According to GFN1-xTB (tight binding), GeSi7 (space group Cm) has a cell volume per atom of 22.3 Å³ per atom.

According to HSE, Ga₂Sb (space group P6₃/mmc, No. 194) (+1.2% uniaxial strain along [0001]) has a cell volume per atom of 22.0 Å³ per atom.

According to r²SCAN, SrCa₂PbSe₄ (space group P2/m, No. 10) has a cell volume per atom of 28.2 Å³ per atom.

At the r²SCAN+rVV10 level, ZrNbMo₄ (space group P3̄m1, No. 164) shows a cell volume per atom of 16.7 Å³ per atom.

According to HSE12, Mg2Cu6C (space group Fm-3m) has a cell volume per atom of 12.7 Å³ per atom.

At the GGA-PBEsol level, Sr₄SeTe₃ (space group Cmmm, No. 65) shows a cell volume per atom of 34.6 Å³ per atom.

According to EAM (force field), Ti5Pd (space group Cmmm) has a cell volume per atom of 17.5 Å³ per atom.

As measured, Cs2SiP2 (Ibam) has a volume of 32.66 Å³/atom (diffraction). At the r²SCAN level, Cs2SiP2 (space group Ibam) shows a cell volume per atom of 33.4 Å³ per atom.

When LiYF4 (I41/a) is measured, the volume is 11.93 Å³/atom (diffraction). According to PET-MAD-S 1.6 (machine-learned potential), lithium yttrium tetrafluoride (space group P4/mmm, No. 123) has a cell volume per atom of 12.1 Å³ per atom.

At the r²SCAN level, Pb2GeSSe2 (space group I4mm) shows a cell volume per atom of 27.5 Å³ per atom.

According to GGA-PBEsol, Ga₃Al₂As₄Sb (space group Cm, No. 8) has a cell volume per atom of 23.9 Å³ per atom.

According to GGA-PBEsol, antiperovskite Sr3SnO (space group Pm-3m) (-1.2% biaxial strain in the (001) plane) has a cell volume per atom of 25.9 Å³ per atom.

According to r²SCAN, CaZrPt₂Sn (space group I4̄m2, No. 119) has a cell volume per atom of 22.1 Å³ per atom.

According to GGA-PBEsol, Sr₄Te₃ (space group R3̄m, No. 166) (at 1.5 GPa) has a cell volume per atom of 37.6 Å³ per atom.

Experiment gives LuIr (Pm-3m) a volume of 18.46 Å³/atom (diffraction). At the r²SCAN level, LuIr (space group P6₃/mmc, No. 194) shows a cell volume per atom of 21.5 Å³ per atom.

At the GGA-PBEsol level, TiPt₅P (space group P4/mmm, No. 123) shows a cell volume per atom of 15.0 Å³ per atom.

As measured, unstrained CuSbS2 (Pnma) has a volume of 20.70 Å³/atom (diffraction). According to PET-MAD-S 1.6 (machine-learned potential), chalcostibite copper antimony disulphide (-0.5% biaxial strain in the (001) plane) has a cell volume per atom of 20.8 Å³ per atom.

At the LDA level, SrCaAuZn (space group Amm2) shows a cell volume per atom of 25.9 Å³ per atom.

At the r²SCAN level, LN-type zinc tin trioxide (+1% biaxial strain in the (11-20) plane) shows a cell volume per atom of 11.4 Å³ per atom.

According to HISS, Mo₂P₃ (space group P6̄m2, No. 187) (+0.75% biaxial strain in the (0001) plane) has a cell volume per atom of 15.2 Å³ per atom.

According to GGA-PBEsol, Pd₃Ga (space group Pm3̄m, No. 221) has a cell volume per atom of 14.4 Å³ per atom.

At the LDA level, A15 Mo3Al (space group Pm-3n) shows a cell volume per atom of 14.6 Å³ per atom.

At the AM05 level, ScHfAg₄ (space group P4/mmm, No. 123) shows a cell volume per atom of 17.9 Å³ per atom.

According to GGA-PBEsol, VRu2Zn (space group P4/mmm) (-1.5% uniaxial strain along [110]) has a cell volume per atom of 13.1 Å³ per atom.